Computed values

crystal  space group  case  method  result  experimental value
Na2Be4(B2O5)(BO3)2  P1  -  BEEF-vdW  atomic volume 9.9 Å³ per atom  -
Ti5Ge3  P63/mcm  -  HSE06+D3  ΔH_f -0.85 eV/atom  formation enthalpy = -558.4 kJ/mol (powder, 298 K, Knudsen effusion mass spectrometry)
Tl6SI4  P4/mnc  r2SCAN+rVV10 optimized structure  evGW0  computed smallest valence-to-conduction band separation at the same k-point 2.71 eV  band gap = 2.04 eV
Ba(IO3)2·H2O  C2/c  -  RPBE  lattice parameter a 15.061 Å; lattice parameter b 8.542 Å; lattice parameter c 9.420 Å; angle β between lattice vectors a and c 133.41 degrees  b = 7.981 Å (single crystal, 295 K, single-crystal X-ray diffraction, on the paper's own axes)
Pb5Ge3O11  P3  -  r²SCAN  lattice parameter a 10.283 Å; lattice parameter c 10.727 Å  a = 10.229, c = 10.663 Å (298 K, diffraction)
chalcopyrite AgGaSe2  I-42d  -  B3LYP  elastic constant C33 60.5 GPa; elastic constant C44 26.2 GPa; elastic constant C66 26.7 GPa  C33 = 70.7 GPa (inelastic neutron scattering), C44 = 21.2 GPa (inelastic neutron scattering), C66 = 24.7 GPa (inelastic neutron scattering)
TmZn  Pm-3m  -  optB86b-vdW  lattice parameter a 3.483 Å  a = 3.515 Å (CsCl type, X-ray powder diffraction)
tetragonal EuVO4  I4_1/amd  -  AM05  atomic volume 13.9 Å³ per atom  -